First-principles data

When the (100) face of Sr$_2$TeH$_2$ [I4/mmm] (film thickness 12.3 Å) is calculated with HSE06, the theoretical VBM–CBM gap is 0.8 eV.
We ran r2SCAN on a (100)-oriented film of AuCu$_2$In$_4$ (approximately 11 Å thick, indexed in the ordered unit cell, with Ag on the outermost In sites) and found that its electron work function is 4.1 eV.
When a neutral Cu vacancy (site 1 of 2) in NiCu2Al [I-4m2] (32-atom cell) is calculated with rMS-RPBEl, the mean density of states in a window of roughly ±0.4 eV centred on E$_F$ is 0.405 states/eV per atom.
When the (110) face of V$_5$WRu$_4$ [P4/mmm] (film thickness 8.5 Å) is calculated with LDA, the electron work function is 4.7 eV.
When a sheet of W2SeTe3 [Pmc21] (1 layer) is calculated with rVV10 (remark: doubtful), the ionisation energy is 4.7 eV.
We ran r2SCAN on the (110) face of MnFe$_2$Ni$_3$ [C2/m] (film thickness 9.3 Å) and found that its electron work function is 3.9 eV.
We ran PBEsol on Fe3Al [Immm] and found that its incompressibility is 186 GPa. Experimentally, Fe3Al (Fm-3m) has a bulk modulus of 144 GPa (single crystal, single-crystal elastic constants).
We ran PBEsol on a neutral Sc$_{Ti}$ center in Sc$_3$Ti$_2$TaN$_6$ [C2/m] (pure-element reservoirs, 36-atom supercell) and found that its formation enthalpy is -0.4 eV.
We ran HSE06 on the (001) face of Na$_2$Li$_2$IrO$_4$ [C2/m] (film thickness 6.0 Å) (remark: doubtful: a missing or small moment may come from starting with too little spin, or none) and found that its electron work function is 3.3 eV.
When a Ca$_{Mg}$ center in MgIn$_7$ [Fm-3m] (on 1 of 4 sublattice sites) is calculated with HSE06 (remark: doubtful), the mean density of states in a window of roughly ±0.4 eV centred on E$_F$ is 0.479 states/eV per atom.
When NdTlS$_2$ [R-3m] is calculated with PBEsol, the V/N is 27 Å³/atom.
We ran HISS on a nanosheet of Cu$_2$SnCl$_6$ [R3] (2 monolayers) (remark: doubtful) and found that its ionisation energy is 7.6 eV.